Computed values

HSE06 predicts that PtNi2Al [No. 119] has a total magnetic moment per atom of 0.38 μB/atom.
GLLB-SC predicts that γ-Sr2GeSe4 has a calculated minimum vertical band gap of 3.189 eV. When Sr2GeSe4 (Ama2) is measured, the band gap is 2.0 eV (optical).